First-principles data

| compound | space group | system | method | remark | result | measured |
|---|---|---|---|---|---|---|
| S1 Se3 Ta4 Zr4 | I4mm, #107 | - | vdW-DF3-opt2 | - | volume 19 Å^3/atom | - |
| As1 In6 P3 Sb2 | C2/m, #12 | - | GGA-PBEsol | - | density 6.614 g/cm3; average nearest-neighbor distance 2.768 Å; lattice constant a 6.828 Å; b-axis length 11.85 Å; c 7.200 Å; interaxial angle β in the conventional cell 108.5 deg | - |
| Ca6 S8 Zr1 | Fm-3m, #225 | - | MS-B86bl | - | volume 25 Å^3/atom | - |
| Au3 In1 Sc4 | R-3m, #166 | at 4.5 GPa | DFT-LDA | - | calculated E_g 0.0 eV | - |
| Mg2 Sn1 Te3 | Immm, #71 | - | PET-OMAD-S (machine-learned potential) | - | ΔH_f -0.6 eV per atom | - |
| Au2 Rb2 Te4 Th1 | C2/m, #12 | - | r2SCAN+SOC | - | ΔH_f -1.0 eV per atom | - |
| C4 Si3 Zr1 | P-4m2, #115 | - | GLLB-SC | doubtful | orientationally averaged effective hole mass (harmonic average) 0.760 m₀ | - |
| Cl2 Cu1 N1 Na4 | Immm, #71 | - | PET-OMat-S (machine-learned potential) | - | lowest zone-center optical phonon frequency (negative if imaginary) 69.40 cm-1 | - |
| hexagonal hafnium diboride | - | - | GGA-PBEsol | - | phonon-limited in-plane resistivity ρ_ab at room temperature 4.429 μΩ cm; λ_ep 0.122; electron mean free path at room temperature 48.58 nm | resistivity 9 μΩ cm (hexagonal) |
| Cu2 Mg1 S4 Si1 | Pc, #7 | - | GGA-PBEsol | - | volume 18 Å^3/atom | Cu2 Mg1 S4 Si1 (Pmn21): volume 18.83 Å³/atom (293 K, diffraction) |
| Mg1 S3 Zn2 | P3m1, #156 | at 2 GPa | r²SCAN | - | volumetric change -2.593 % | - |
| Cd1 Ge2 Mg1 P4 | I-4, #82 | - | r²SCAN | - | lowest zone-center optical phonon frequency (negative if imaginary) 82.57 cm-1; ⟨ε_∞⟩ 9.497; orientationally averaged refractive index in the long-wavelength limit 3.082 | - |
| Mg1 Pd2 Pt1 | P4/mmm, #123 | - | r²SCAN | - | volume 15 Å^3/atom | - |
| Al1 As5 In4 | I-4, #82 | - | PET-OMat-S (machine-learned potential) | - | bulk elastic modulus 51 GPa | - |
| rutile SnO2 | P42/mnm | +1.2% shear strain between [001] and [110] | PET-MAD-S 1.6+D3(BJ) (machine-learned potential) | without LO-TO splitting | ω_max(Γ) 768 cm-1 | unstrained SnO2 (rutile (cassiterite), P42/mnm): highest zone-centre phonon 773 cm⁻¹ (Raman) |
| Pb1 Se1 Sn2 Te2 | C2, #5 | - | HSE | - | calculated smallest valence-to-conduction band gap at the same k-point 0.431 eV | - |
| Ge1 Nb2 Si1 V2 | P4mm, #99 | - | GGA-PBEsol | - | volume 15 Å^3/atom | - |
| Al2 As3 P1 Sr3 | C2, #5 | -2.4% uniaxial strain along [100] | PET-OMat-S (machine-learned potential) | - | lowest zone-center optical phonon frequency (negative if imaginary) 54.63 cm-1 | - |
| Ca1 N4 Sb4 Sr3 | Cm, #8 | - | r²SCAN | - | Γ-point frequency of the computational cell's topmost phonon branch 650.7 cm-1; mixing enthalpy with respect to P21/m CaSbN and P21/m SrSbN 9.307 meV atom⁻¹ | - |
| Cu2 Ga2 O5 | R3m, #160 | - | PBEsol+U | - | N(E) within ~0.2 eV of E_F 0.285 states/eV per atom; spin polarization around the Fermi energy -96.78 %; largest local magnetic moment (spin contribution) 0.516 μB | - |
| Ge1 Mg2 Se6 Si1 | R3, #146 | - | SevenNet-0 (machine-learned potential) | - | Hill-averaged shear modulus G_H 13.58 GPa; Young's modulus (Voigt–Reuss–Hill average) 37.93 GPa; Γ-point frequency of the computational cell's topmost phonon branch 303.3 cm-1; mixing enthalpy with respect to R-3 MgGeSe3 and R-3 MgSiSe3 1.928 meV atom⁻¹; Poisson's ratio (Hill) 0.396; polycrystalline longitudinal sound velocity 4.138 km s⁻¹ | - |
| Au1 Cu1 Ge1 Hg1 S4 | I-4, #82 | - | HISS+SOC | - | effective mass of electrons 0.15 m₀ | - |
| Ni2 Pt1 Si4 | R-3m, #166 | - | GGA-PBEsol | - | lowest zone-center optical phonon frequency (negative if imaginary) 72.92 cm-1 | - |
| Ge1 Mg4 Pt2 Sn1 | P-6m2, #187 | - | r²SCAN | - | N(E) within ~0.2 eV of E_F 0.187 states/eV per atom | - |
| In1 Mg4 Zn2 | R-3m, #166 | - | r²SCAN | - | volume 21 Å^3/atom | - |
| 2H-AuAlO2 | - | - | PET-OMAD-S (machine-learned potential) | - | volume 11 Å^3/atom | - |
| Ga7 Hg1 | Fm-3m, #225 | - | PET-OMat-S (machine-learned potential) | - | ΔH_f 0.1 eV per atom | - |
| CuPt-ordered InAlP2 | - | at 3 GPa | GGA-PBEsol | - | calculated E_g 1.2 eV | In0.5Al0.5P (zincblende random alloy, F-43m): smallest direct gap 2.6 eV (film, low-temperature optical absorption) |
| Mg2 S1 Te4 Zn3 | R3m, #160 | - | GGA-PBEsol | - | lowest zone-center optical phonon frequency (negative if imaginary) 22.23 cm-1 | - |
| Ni1 Ru1 Sc2 | Fm-3m, #225 | - | vdW-DF3-opt1 | - | N(E) within ~0.2 eV of E_F 0.437 states/eV per atom; average v_F 4.343 10⁵ m/s | - |
| Ni3 O6 Pt1 | R3, #146 | - | MACE-MPA-0 (machine-learned potential) | - | bulk elastic modulus 146 GPa | - |
| C4 Si1 Ta2 V1 | P3m1, #156 | - | MACE-MPA-0 (machine-learned potential) | - | lowest zone-center optical phonon frequency (negative if imaginary) 47.63 cm-1 | - |